Simulation summary

## zirconium tantalum carbide Zr3Ta5C8 in R-3m, No. 166, ε_[0001] = +1.6%, uniaxial
PBEsol results
cell volume per atom: 11.6 Å3/atom

## ReVS4 in P-6m2
WC results
near-Fermi-level density of states (DOS, window half-width ≈ 0.2 eV): 0.817 states/eV per atom

## lead mercury sulfide PbHgS2 in R-3m, No. 166
PBEsol results
cell volume per atom: 22.9 Å3/atom

## CuAu-ordered Ga0.5Al0.5N, (001)-plane biaxial strain: +2%
MACE-MPA-0+D3(BJ) (machine-learned potential) results
strain energy Es: 6.486 meV per atom
mean in-plane stress σ∥ (positive = tensile): 4.646 GPa

## Ge5Si9 in C2, No. 5, (001)-plane biaxial strain: +1.6%
GFN1-xTB (tight binding) results
remark: doubtful: the gap is so narrow that the bands may be inverted
CBM effective mass: 0.35 m0

## titanium niobium nitride TiNb2N3 in C2/m, No. 12, (001)-plane biaxial strain: -1.2%
PET-OMat-S (machine-learned potential) results
cell volume per atom: 10.5 Å3/atom

## zirconium cobalt germanide Zr4Co7Ge6 in Im-3m, No. 229, (001)-plane biaxial strain: -0.8%
PBEsol results
near-Fermi-level density of states (DOS, window half-width ≈ 0.4 eV): 0.486 states/eV per atom
strain energy Es: 1.891 meV per atom
mean in-plane stress σ∥ (positive = tensile): -2.779 GPa

## In4Sb3I3 in P2/m, No. 10, (001)-plane biaxial strain: -1.5%
r2SCAN results
density of states at the Fermi level: 0.283 states/eV per atom

## ordered Mg0.5Hg0.5F2 in Cmmm, No. 65
LDA results
calculated Eg (direct): 2.425 eV

## Mo in Im-3m
PBE+D3(BJ)-ATM+SOC results
elastic constant C44: 109.8 GPa
experiment: C44 109.2 GPa (bcc, 298 K)

## titanium niobium boride Ti3NbB4 in Pm, No. 6
PBEsol results
remark: doubtful: it includes the strain energy of another functional's geometry
enthalpy of formation: -0.88 eV atom⁻¹

## AgAlNCl in R3m, No. 160
r²SCAN+D4 results
near-Fermi-level density of states (DOS, window half-width ≈ 0.2 eV): 0.402 states/eV per atom

## lead manganese sulfide Pb2MnS3 in C2/m, No. 12
PBE results
remark: doubtful: the gap is so narrow that the bands may be crossed or inverted
calculated Eg: 0.10 eV

## ordered Hf0.5Zr0.5SiO4 in P2, No. 3
r2SCAN results
enthalpy of formation: -3.18 eV atom⁻¹

## Mg2SiGeO6 in Cm
PBE results
cell volume per atom: 10.0 Å3/atom

## KBSi2O6 in P212121
PET-OMAD-S+D3(BJ) (machine-learned potential) results
cell volume per atom: 11.9 Å3/atom
experiment: volume 12.23 Å³/atom (diffraction)

## wurtzite ZnS in P63mc, +3% uniaxial strain along [1-100], other dimensions held
HSE06@PBE results
calculated Eg: 3.03 eV
experiment: unstrained ZnS (2H, P63mc): band gap 3.91 eV (2 K, gap at Gamma)

## ZnSn3 intermetallic in P63/mmc, No. 194
LDA results
enthalpy of formation: 0.15 eV atom⁻¹

## lead bromide PbBr2, ultrathin sheet, in-plane strain: +1.2%, biaxial
PBEsol results
avg. NN distance rNN: 3.032 Å
out-of-plane distance between the outermost atoms: 3.273 Å
smallest first-neighbour distance of bromine: 3.032 Å
longest Br–X distance (X = first-shell neighbor): 3.032 Å

## cobalt ruthenium palladium silicide Co2RuPd2Si5 in P4mm, No. 99
MACE-MPA-0 (machine-learned potential) results
remark: doubtful: it relaxed to a cell whose proportions differ from the given one's by over 8%
enthalpy of formation: -0.37 eV atom⁻¹

## Bi2O3 in P-421c
HSE06 results
calculated Eg (direct): 2.611 eV
experiment: band gap 2.58 eV (β, tetragonal)

## AgGaSn intermetallic in I4mm, No. 107
MACE-MPA-0 (machine-learned potential) results
cell volume per atom: 21.6 Å3/atom

## Al6N5As in Pm, No. 6
PET-OMAD-S (machine-learned potential) results
compression modulus: 157 GPa

## MgHgSeTe in P3m1
PET-MAD-S 1.6 (machine-learned potential) results
enthalpy of formation: -0.70 eV atom⁻¹

## K2NCl in P-6m2
PET-MAD-S 1.6 (machine-learned potential) results
cell volume per atom: 27.4 Å3/atom

## MnBC in P-6m2, No. 187
PBEsol results
remark: doubtful: it includes the strain energy of another functional's geometry
enthalpy of formation: 0.09 eV atom⁻¹

## ordered MoS0.5Se1.5 in P-6m2, No. 187
PET-OMat-S+D3(BJ) (machine-learned potential) results
cell volume per atom: 19.2 Å3/atom

## AlInGa2Zn2O8 in Pm, -1.5% uniaxial strain along [100], other dimensions held
PBEsol results
CBM effective mass: 0.23 m0

## ordered Ge0.25Si0.75 in P3m1, No. 156, under an applied pressure of 2 GPa
revPBE results
CBM effective mass: 0.29 m0

## titanium ruthenium oxide TiRuO4 in P21/c, No. 14, under an applied pressure of 10 GPa
BLYP results
net magnetization: 0.02 μB/atom

## Sn2GeSiO8 in Cmm2, +3% biaxial strain in the (010) plane, other dimensions held
MACE-MPA-0 (machine-learned potential) results
strain energy Es: 30.36 meV per atom
mean in-plane stress σ∥ (positive = tensile): 14.07 GPa

## SiGe in P3m1, +1% biaxial strain in the (0001) plane
Tersoff (force field) results
remark: without LO-TO splitting
ω_max(Γ): 499 cm⁻¹
experiment: Si0.5Ge0.5 (diamond-type random alloy, Fd-3m): highest zone-centre phonon 490 cm⁻¹ (film, 300 K, Raman scattering)